Calculations on monoclinic EuCu(CO3)2 (space group #15) with hybrid DFT (HSE06) yield a calculated bandgap of 0.2 eV.
With hybrid DFT (HSE06), we obtain for Li4CuPu3S8 (space group R-3m) a calculated bandgap of 0.2 eV.
Calculations on zircon LuVO4 (at the r²SCAN equilibrium geometry) with G₀W₀@r2SCAN, plus r2SCAN's shift by spin-orbit coupling yield a calculated bandgap of 4.9 eV. Measurements on LuVO4 (I41/amd) find a band gap of 3.76 eV (optical absorption).
With hybrid DFT (HSE06), we obtain for monoclinic Cs3BiF7 (space group #8) a calculated bandgap of 1.4 eV.
With G₀W₀@HSE06, we obtain for CuN3 (space group I41/a) (on the r2SCAN structure) a calculated bandgap of 3.4 eV. Experimentally, it has a band gap of 4.17 eV.
Calculations on trigonal AcMn2O6 (space group #162) with hybrid DFT (HSE06) yield a calculated bandgap of 0.3 eV.
With GW (G₀W₀@r2SCAN), we obtain for double perovskite LiSr2ReO6 (space group #87) a calculated bandgap of 3.7 eV.
With GW (G₀W₀@HSE06), we obtain for AgCuHgSnSe4 (space group I-4) a calculated bandgap of 0.4 eV.
With G₀W₀@r2SCAN, plus r2SCAN's shift by spin-orbit coupling, we obtain for orthorhombic RbCuZrSe3 (space group #63) (using the r2SCAN-rVV10 relaxed structure) a calculated bandgap of 1.1 eV. Measurements on it find a band gap of 0.95 eV (diffuse reflectance).
With GW (G₀W₀@r2SCAN), we obtain for tetragonal AgTaO3 a calculated bandgap of 3.6 eV.
Calculations on triclinic RbTi2Cl8 (space group #2) with hybrid DFT (HSE06) yield a calculated bandgap of 0.2 eV.
Calculations on monoclinic LaMnN2 (space group #5) with DFT (r2SCAN) yield a calculated bandgap of 0.3 eV.
With hybrid DFT (HSE06), we obtain for Ba4EuPd3O12 (space group C2/m) a calculated bandgap of 0.2 eV.
With hybrid DFT (HSE06), we obtain for monoclinic Li3Cu4NiO8 (space group #12) a calculated bandgap of 0.2 eV.
Calculations on rhombohedral CuPd3O6 (space group #146) with hybrid DFT (HSE06) yield a calculated bandgap of 0.5 eV.
With G₀W₀@PBE, we obtain for orthorhombic AgIO3 (space group #29) (using the r2SCAN-rVV10 relaxed structure) a calculated bandgap of 4.1 eV. In experiments on it, the band gap is 3.4 eV (approximate value).
With hybrid DFT (HSE06), we obtain for monoclinic KNiCoF6 (space group #5) a calculated bandgap of 3.1 eV.
Calculations on monazite-type PbCrO4 (at the r²SCAN equilibrium geometry) with G₀W₀@r2SCAN, plus r2SCAN's shift by spin-orbit coupling yield a calculated bandgap of 3.2 eV. Measurements on PbCrO4 (P21/c) find a band gap of 2.3 eV (monazite, monoclinic P21/n, optical absorption).
Calculations on tetragonal VRh3In2 (space group #123) with DFT (r2SCAN) yield a calculated bandgap of 0.0 eV.
Calculations on monoclinic K2N2F (space group #12) with DFT (r2SCAN) yield a calculated bandgap of 0.2 eV.
Calculations on trigonal Ba3Cu2RuO9 (space group #164) with hybrid DFT (HSE06) yield a calculated bandgap of 0.6 eV.
Calculations on tetragonal LaCuOSe (space group #129) (at the r²SCAN equilibrium geometry) with G₀W₀@r2SCAN, plus r2SCAN's shift by spin-orbit coupling yield a calculated bandgap of 2.8 eV. In experiments on it, the band gap is 2.8 eV (powder, diffuse reflectance absorption edge).
With GW (G₀W₀@HSE06), we obtain for monoclinic V2MoO8 (space group #12) a calculated bandgap of 0.7 eV.
With DFT (r2SCAN), we obtain for orthorhombic CrNi5 (space group #38) a calculated bandgap of 0.0 eV.
Calculations on RbTl2Cu2Br7 (space group R32) with hybrid DFT (HSE06) yield a calculated bandgap of 1.4 eV.
Calculations on monoclinic perovskite BiMnO3 (space group #15) with hybrid DFT (HSE06) yield a calculated bandgap of 2.1 eV. In experiments on it, the band gap is 0.9 eV (monoclinic distorted perovskite, powder, soft X-ray emission and absorption).
With G₀W₀@r2SCAN, we obtain for Ag2MoI4O14 (space group C2/c) (on the r2SCAN structure) a calculated bandgap of 4.0 eV.
With hybrid DFT (HSE06), we obtain for Li3ScTi2Se6 (space group C2/m) a calculated bandgap of 1.4 eV.
Calculations on orthorhombic Ca2ZnO3 (space group #36) with GW (G₀W₀@r2SCAN) yield a calculated bandgap of 4.8 eV.
Calculations on hexagonal La3CuGeSe7 (space group #173) (using the r2SCAN-rVV10 relaxed structure) with G₀W₀@HSE06 yield a calculated bandgap of 2.6 eV. As measured, it has a band gap of 2.0 eV (hexagonal, approximate value).
With GW (G₀W₀@r2SCAN), we obtain for Ag2CdSnSeS3 (space group Cm) a calculated bandgap of 1.3 eV.
With GW (G₀W₀@r2SCAN), we obtain for stannite Cu2CdGeS4 a calculated bandgap of 1.6 eV. In experiments on Cu2CdGeS4 (orthorhombic wurtzite-like, Pmn21), the band gap is 2.05 eV (quoted from earlier experiment).